{"formula": "AlTl2F5", "sg": "P4/mmm, No. 123", "xc": "r²SCAN", "volume [Å³ per atom]": 18.2, "experimental value": "AlTl2F5 (Cmcm): volume 19.32 Å³/atom (diffraction)"}
{"formula": "Be4Ni5Si2 (100) surface", "sg": "Immm, No. 71", "case": "without spin polarization", "xc": "LDA", "surface energy [J/m²]": 2.36}
{"formula": "SnZnP2", "sg": "P-4m2, No. 115", "xc": "G0W0 with the Wannier-Mott model (from r2SCAN)", "remark": "with the binding by the Wannier-Mott model", "theoretical optical gap by G0W0 and the Bethe-Salpeter equation [eV]": 1.37, "energy of the lowest direct exciton by G0W0 and the Bethe-Salpeter equation [eV]": 1.39, "experimental value": "SnZnP2 (I-42d): band gap 1.45 eV (298 K)"}
{"formula": "SnPtPd5Si2 (21-1) surface", "sg": "Pm, No. 6", "xc": "RPBE", "remark": "on the PtSi side of (21−1), nearest to Pt and Si", "barrier to splitting gaseous CO2 in RPBE [eV]": 0.89, "energy of CO2's fragments side by side in RPBE [eV]": -0.16}
{"formula": "In5O5(OH)Cl4", "sg": "P21/m", "xc": "r2SCAN+rVV10", "density [g/cm³]": 4.85, "energy above competing phases [meV/atom]": 30, "cohesive energy [eV/atom]": 4.01}
{"formula": "VSrSi2O6", "sg": "C2/c, No. 15", "xc": "HSE", "theoretical least direct gap [eV]": 3.46}
{"formula": "Cd14GeSe16", "sg": "Cm", "case": "interstitial Cu", "xc": "r2SCAN+rVV10", "remark": "may include the filling of a band", "binding energy of one added Cu atom [eV]": 0.11}
{"formula": "LiAl4Sb4Br", "sg": "Pmn21", "xc": "r2SCAN+rVV10", "density [g/cm³]": 3.97, "energy above competing phases [meV/atom]": 67, "cohesive energy [eV/atom]": 3.40}
{"formula": "Ag2O(SO4)2", "sg": "I41md", "xc": "HSE", "theoretical band gap [eV]": 2.06}
{"formula": "AuLaSb", "sg": "P6_3/mmc, No. 194", "xc": "r²SCAN", "shear modulus [GPa]": 36, "Young's modulus [GPa]": 93}
{"formula": "Ru2NiLa4Si", "sg": "Pm, No. 6", "xc": "r2SCAN+rVV10", "net moment [μB per atom]": 0.00}
{"formula": "LN-type SnZnO3 (01-12) surface", "xc": "r²SCAN", "remark": "may be polar", "surface energy [J/m²]": 1.59}
{"formula": "Ni2Pt2H", "sg": "R-3m", "xc": "r²SCAN", "density [g/cm³]": 15.41, "energy above competing phases [meV/atom]": 85, "cohesive energy [eV/atom]": 4.62, "states at Fermi level [per eV per atom]": 0.94}
{"formula": "Pt8Rh3Ge", "sg": "P-3m1, No. 164", "xc": "r²SCAN", "energy of formation [eV per atom]": -0.09}
{"formula": "AlLuS3", "sg": "P-3m1, No. 164", "xc": "G0W0 with spin-orbit coupling", "theoretical band gap [eV]": 2.84}
{"formula": "Al2Ba6Se9", "sg": "I4/m, No. 87", "xc": "HSE", "theoretical band gap [eV]": 3.13}
{"formula": "Ge2C3N6 (10-14) surface", "sg": "R-3c, No. 167", "xc": "r²SCAN", "ionization potential [eV]": 6.20}
{"formula": "Hf", "sg": "P-62m, No. 189", "xc": "r²SCAN", "density [g/cm³]": 13.18, "energy above competing phases [meV/atom]": 88, "cohesive energy [eV/atom]": 6.27, "states at Fermi level [per eV per atom]": 0.79, "experimental value": "Hf (P63/mmc): cohesive energy 619.2 kJ/mol (enthalpy of atomisation); Hf (α, P63/mmc): density 13.3 g/cm³"}
{"formula": "V2CaO6", "sg": "C2/m, No. 12", "xc": "r²SCAN", "mean surface energy of the equilibrium shape [J/m²]": 0.50, "share of the equilibrium shape on its main form of face [%]": 52, "flatness of the equilibrium shape": 1.01, "elongation of the equilibrium shape": 1.37, "sphericity of the equilibrium shape": 0.84, "formation energy of a 5 nm particle [eV per atom]": -2.754}
{"formula": "AuBiTe3Cl", "sg": "P-3m1, No. 164", "xc": "r2SCAN+D4", "volume [Å³ per atom]": 30.1}
{"formula": "TiMgO3", "sg": "Ibca, No. 73", "xc": "r²SCAN", "density [g/cm³]": 3.87, "energy above competing phases [meV/atom]": 21, "cohesive energy [eV/atom]": 6.20, "experimental value": "TiMgO3 (R-3): density 3.91 g/cm³ (298 K)"}
{"formula": "LiTmHfSe4", "sg": "P4122", "xc": "HSE", "remark": "4f levels left out", "theoretical band gap [eV]": 2.00}
{"formula": "Be2TeO5", "sg": "C2/c", "xc": "r²SCAN", "bulk modulus [GPa]": 125}
{"formula": "EuRhGaGe", "sg": "Pnma", "xc": "r²SCAN", "density [g/cm³]": 8.33, "energy above competing phases [meV/atom]": 88, "cohesive energy [eV/atom]": 4.30, "states at Fermi level [per eV per atom]": 0.76}
{"formula": "Ga2ZnSiN4", "sg": "Pmn2_1, No. 31", "xc": "HSE", "theoretical least direct gap [eV]": 4.20, "theoretical band gap with spin-orbit coupling [eV]": 4.14, "density [g/cm³]": 5.54, "energy above competing phases [meV/atom]": 1}
{"formula": "GeO", "sg": "P2_12_12_1, No. 19", "xc": "r²SCAN", "density [g/cm³]": 4.77, "energy above competing phases [meV/atom]": 190, "cohesive energy [eV/atom]": 4.53}
{"formula": "W3Ti2N5", "sg": "C2, No. 5", "xc": "r²SCAN", "net moment [μB per atom]": 0.00}
{"formula": "Rh3PdIn4", "sg": "Im-3m", "xc": "r2SCAN+rVV10", "remark": "the magnetic order is undecided", "net moment [μB per atom]": 0.00}
{"formula": "LaPd3Si", "sg": "Imma", "case": "(010) surface", "xc": "r²SCAN", "surface energy [J/m²]": 1.18}
{"formula": "BeAl10Si5C4N12", "sg": "P3m1", "case": "Mg on Al's site", "xc": "r2SCAN, against HSE06's band edges", "defect's acceptor level, above the valence-band top [eV]": 0.84, "defect's deepest level, from the nearer band edge [eV]": 0.84, "peak energy of the acceptor's emission [eV]": 2.81, "defect's classical barrier to capture [eV]": 3.13}
{"formula": "Pd9Ni3Hf4 (10-10) surface", "sg": "P-6m2, No. 187", "case": "without spin polarization", "xc": "r²SCAN", "surface energy [J/m²]": 2.02}
{"formula": "SnPd6Ni3Zr2", "sg": "P6_3/mmc, No. 194", "case": "slab: large", "xc": "RPBE", "adsorption energy of H by RPBE [eV]": -0.73, "adsorption energy of CO by RPBE [eV]": -1.87, "adsorption energy of H less that of CO by RPBE [eV]": 1.13}